DFT results

hexagonal RbAlSiO$_{4}$ (P6$_{3}$, no. 173) | r2SCAN | E$_{form}$ -3.07 eV per atom
rhombohedral InAlMgO$_{4}$ (R3m, no. 160), +1.5% shear, axes [11-20] and [0001] | PBE | elastic strain energy 0.576 meV per atom | shear stress 1.048 GPa
Al2PSb (R3m) | PET-OMat-S (machine-learned potential) | E$_{form}$ -0.31 eV per atom
WMoO6 (P4/mmm), at 4 GPa | r2SCAN | dilatation ΔV/V -1.581 %
PbF2 (Fm-3m), -1.5% biaxial strain in the (111) plane | PET-OMAD-S (machine-learned potential) | volume 16.9 Å³ per atom [experimental value: unstrained PbF2 (Fm-3m): volume 17.46 Å³/atom (diffraction)]
marcasite FeTe$_{2}$ (Pnnm, no. 58), uniaxial strain ε = -2% along [010] | PET-OMat-S (machine-learned potential) | lowest zone-centre optic mode frequency (negative when imaginary) 98.65 cm-1
orthorhombic Na$_{2}$KS$_{3}$ (Amm2, no. 38), uniaxial strain ε = +1.5% along [100] | vdW-DF-cx | calculated bandgap energy 1.08 eV
tetragonal W$_{2}$Hf$_{3}$C$_{5}$ (I-4m2, no. 119) | r2SCAN | volumetric mass density 11.06 g/cm³ | average distance from each atom to its closest neighbor 2.083 Å | unit-cell edge length a 3.408 Å | unit cell dimension c 24.89 Å | average distance from the Hf site to its 4 nearest neighbors 2.162 Å
orthorhombic Ni$_{8}$Ge$_{3}$Si (Imm2, no. 44), at 3 gigapascals | PBEsol | unit-cell edge length a 3.930 Å | b 9.924 Å | unit cell dimension c 6.816 Å | volumetric mass density 8.940 g/cm³ | average distance from each atom to its closest neighbor 2.329 Å | minimum first-shell distance around Ni 2.240 Å
monoclinic InGaO$_{3}$ (C2/m, no. 12) | HSE06@PBE | calculated direct gap E$_{g}$,dir 3.029 eV [experimental value: band gap 3.3 eV (β-Ga2O3 type, approximate)]
rhombohedral Si$_{5}$Ge$_{4}$Sn (R3m, no. 160) | PET-OMAD-S (machine-learned potential) | G$_{VRH}$ 36.96 GPa | Hill Young's modulus E$_{H}$ 94.51 GPa | C11 126.8 GPa | C12 46.59 GPa | C13 39.09 GPa | C33 137.4 GPa
rhombohedral Li$_{6}$TeO$_{6}$ (R-3, no. 148), (0001) biaxial strain, ε$_{∥}$ = +3.6%, ε$_{⊥}$ = 0 | HSE06@PBE | calculated direct gap E$_{g}$,dir 4.752 eV
tetragonal Hf$_{3}$ZrS$_{8}$ (P-42m, no. 111) | PBEsol | volumetric mass density 6.173 g/cm³ | average distance from each atom to its closest neighbor 2.511 Å | unit-cell edge length a 6.166 Å | unit cell dimension c 6.248 Å | average distance from the S site to its 2 nearest neighbors 2.558 Å
α-quartz SiO$_{2}$ (P3$_{2}$21, no. 154), under biaxial strain of -1% in the (0001) plane | BKS (force field) (remark: without LO-TO splitting) | highest-frequency Γ mode without LO–TO splitting 1229 cm-1 [experimental value: unstrained SiO2 (P3221): highest zone-centre phonon 1157 cm⁻¹ (1.5 K, infrared reflectivity fit)]
rhombohedral TiTaCo$_{8}$Cu$_{2}$ (R3m, no. 160), uniaxial strain ε = -3% along [0001] | MACE-MPA-0 (machine-learned potential) | elastic strain energy 8.536 meV per atom | σ$_{uniaxial}$ (tensile > 0) -7.574 GPa
Tl$_{4}$O$_{3}$, 2D sheet, under an in-plane biaxial strain of +1% | PBEsol | ionization potential 4.66 eV